According to PET-MAD-S 1.6 (machine-learned potential), HfMgN2 in I41/amd has a structural energy difference relative to the R-3m form of -15.15 meV atom⁻¹. When unstrained SnSe (Fm-3m) is measured, the volume is 27.27 Å³/atom (diffraction). At the r2SCAN meta-GGA level, rock-salt SnSe in Fm-3m (-3% uniaxial strain along [111]) shows a volume of 26.9 Å³ per atom. According to DFT (PBEsol), Hf4AsC2S in P-6m2 has a D_calc of 11.73 g/cm3, a mean nearest-neighbor separation of 2.385 angstrom, a unit cell dimension a of 3.363 angstrom, a lattice constant c of 12.21 angstrom and an As-site bond length averaged over the 12 nearest neighbours of 3.039 angstrom. According to HSE06 hybrid DFT, CdAgNaGeO4 in I-4 (remark: without LO-TO splitting) has an ω_max(Γ) of 743 cm⁻¹. According to DFT (PBEsol), TaCa2N3 in C2/c has a volume of 15.1 Å³ per atom. According to r2SCAN+D3(BJ), BeCd4S5 in I-4 (at 2 GPa) (remark: without LO-TO splitting) has an ω_max(Γ) of 522 cm⁻¹. At the DFT (PBEsol) level, ZrHf3O in Pm-3m shows a volume of 17.8 Å³ per atom. At the DFT (PBEsol) level, BeCd3SeTe3 in Amm2 shows a formation energy of -0.39 eV/atom. Measurements on Nb (bc cubic, Im-3m) find a density of 8.57 g/cm³ (293 K). At the r2SCAN meta-GGA level, columbium in Cccm shows a unit cell dimension a of 2.905 angstrom, a lattice parameter b of 5.239 angstrom, a lattice constant c of 14.57 angstrom, a D_calc of 8.349 g/cm3 and a mean nearest-neighbor separation of 2.832 angstrom. At the r2SCAN meta-GGA level, Al2CuIr in Fm-3m shows a D_calc of 9.657 g/cm3, a mean nearest-neighbor separation of 2.586 angstrom, a unit cell dimension a of 5.972 angstrom and a Cu-site bond length averaged over the 8 nearest neighbours of 2.586 angstrom. According to r2SCAN meta-GGA, Cu2Au3 in C2/m has a unit cell dimension a of 8.457 angstrom, a lattice parameter b of 4.017 angstrom, a lattice constant c of 5.902 angstrom, a D_calc of 15.64 g/cm3, a mean nearest-neighbor separation of 2.675 angstrom and a cell angle beta (conventional cell) of 130.5 °. According to r2SCAN meta-GGA, ordered Mg0.25Cd0.5Hg0.25S in I-42m has a unit cell dimension a of 5.826 angstrom, a lattice constant c of 11.69 angstrom, a D_calc of 4.837 g/cm3, a mean nearest-neighbor separation of 2.488 angstrom, a shortest center-to-vertex distance in the Hg coordination polyhedron of 2.573 angstrom and a first-shell Hg bond distance (max.) of 2.573 angstrom.